DFT results

According to HSE06@PBE, cubic Na₃SbS₄ has a calculated direct gap E_g,dir of 3.131 eV.
When unstrained BaTiO3 (tetragonal, P4mm) is measured, the smallest direct gap is 3.13 eV (single crystal, 298 K, from k^2 extrapolation, optical absorption edge). At the GW (G0W0@LDA) level, rhombohedral BaTiO3 (R3m) (+1% biaxial strain in the (0001) plane) shows a calculated direct gap E_g,dir of 4.894 eV.
At the HSE03 level, ordered In₀.₇₅Ga₀.₂₅Te₀.₅Se₀.₅ (P3m1) (uniaxially strained by -4.5% along [1-100], zero transverse strain) shows a calculated direct gap E_g,dir of 1.003 eV.
At the DFT-LDA level, ordered Cs₀.₅Rb₁.₅FBr (I4/mmm) shows a calculated direct gap E_g,dir of 4.353 eV.
According to DFT (PBEsol), cubic perovskite KNbO₃ ((001)-plane biaxial strain: +2.25%, cell clamped out of plane) has a calculated direct gap E_g,dir of 2.068 eV.
At the GW (G0W0@PBEsol) level, LiBaH₃ (Pm-3m) shows a calculated direct gap E_g,dir of 4.225 eV.
As measured, MgSiO3 (enstatite, Pbca) has a band gap of 8.8 eV (300 K, normal-incidence specular reflectance). At the PBE0@PBE level, high-temperature clinoenstatite (MgSiO3) (C2/c) shows a calculated direct gap E_g,dir of 7.280 eV.
At the HSE06@PBE level, AlB₂N₃ (Cmcm) shows a calculated direct gap E_g,dir of 4.114 eV.
Measurements on unstrained AlF3 (R-3c) find a band gap of 11.0 eV (approximate value). At the DFT (PBE) level, AlF3 (Pm-3m) (+3% uniaxial strain along [001], other dimensions held) shows a calculated direct gap E_g,dir of 8.040 eV.
Measurements on Cd0.5Zn0.5S0.5Se0.5 (wurtzite, P63mc) find a band gap of 2.43 eV (film, 300 K, optical transmission). According to PBE0@PBE, ordered Cd₀.₅Zn₀.₅S₀.₅Se₀.₅ (Pmc2₁) (+1.2% axial strain in the [010] direction) has a calculated direct gap E_g,dir of 2.714 eV.
According to r2SCAN meta-GGA, Cs2Li2SiO4 (P-1) (-3.6% biaxial strain in the (100) plane) has a calculated direct gap E_g,dir of 4.901 eV.
At the DFT (PBE) level, ordered In₁.₅Ga₀.₅O₃ (R3) ((0001)-plane biaxial strain: -3%, cell clamped out of plane) shows a calculated direct gap E_g,dir of 1.614 eV.